Calculated properties

PET-MAD-S 1.6 (machine-learned potential) gives In5NAs4 (space group R3m) a min. optical phonon freq. at Γ (imag. as negative) of 31.86 cm⁻¹.
PET-OMAD-S (machine-learned potential) gives CuAl3 (space group No. 12) a volume of 14.7 Å³/atom.
PBE gives a neutral Sb-on-As antisite (site 1 of 2) in In4PAs2Sb (space group P3m1) (32-atom cell) a calculated gap between the highest occupied and lowest unoccupied levels of 0.000 eV.
PBEsol gives Na2Ag3Cl5 (space group No. 12) a min. optical phonon freq. at Γ (imag. as negative) of 40.61 cm⁻¹.
PBE+D3(BJ) gives a 2D slab of YScCl2 (space group No. 10) (number of layers: 2) a workfunction of 4.54 eV.
rev-vdW-DF2 gives Bi substituting for Ge (site 3 of 3) in GeSiC2 (space group Amm2) (1 in 8) a calculated largest spacing between adjacent energy levels near the Fermi level of 0.766 eV and a calculated gap between the highest occupied and lowest unoccupied levels of 0.000 eV.
LDA gives the (100) surface of SnSi2Ge3 (space group I-4m2) (4.1 Å film, hydrogen-capped) (remark: doubtful: it includes the strain energy of another functional's geometry) a surface energy referenced to the bulk and molecular H2 of 0.108 J m-2.
HSEsol predicts that a neutral In vacancy defect in ordered In0.5Ga0.5N (space group No. 160) (28 atoms/cell) has a calculated largest spacing between adjacent energy levels near the Fermi level of 0.867 eV, a calculated gap between the highest occupied and lowest unoccupied levels of 0.867 eV, a M_tot per cell of 3 μB and a largest atomic spin magnetic moment of 0.655 μB. When In0.5Ga0.5N (alloy, wurtzite, P63mc) is measured, the band gap is 1.75 eV (film, 295 K, optical absorption).
LDA gives Pb3Si2C (space group No. 119) a ΔEf of 0.91 eV per atom.
r2SCAN+rVV10 predicts that a sheet of rhombohedral Bi2Se3 (space group R-3m) (3 layers) has a calculated direct band gap of 0.591 eV. Experimentally, Bi2Se3 (tetradymite-type layered, R-3m) has an optical gap of 0.82 eV (few layers, film, 2 layers, optical absorption).
LDA predicts that a neutral Hf vacancy defect (site 1 of 2) in ordered Hf0.5Ti0.5Si (space group No. 26) (32 atoms/cell) has a density of states N(E) averaged over approximately EF ± 0.4 eV of 0.424 states/eV per atom.
PBEsol gives ordered AlAs0.75P0.25 (space group No. 8) a crystallographic density Dx of 3.389 g/cm3, an average nearest-neighbour interatomic distance of 2.417 Å, a cell parameter a of 14.75 Å, a unit cell dimension b of 3.974 Å, a lattice parameter c of 6.874 Å and a conventional unit cell angle β of 117.8 °.
HSE06@PBE predicts that zinc-blende tin monocarbide (space group No. 216) has a calculated direct band gap of 1.366 eV.
r2SCAN predicts that a (001)-oriented film of TiAu2 (roughly 13 angstroms thick) (remark: doubtful) has a net magnetic moment μ of 0.33 μ_B/atom.
MACE-MPA-0+D3(BJ) (machine-learned potential) gives a substitutional Ga impurity at the Ge site in chalcopyrite CaGeN2 (1 out of 8) a substitution energy E_sub of 0.57 eV.
PBEsol gives a (111)-oriented film of CaCd3 (roughly 13 angstroms thick) (remark: doubtful) a density of states N(E) averaged over approximately EF ± 0.2 eV of 0.519 states/eV per atom.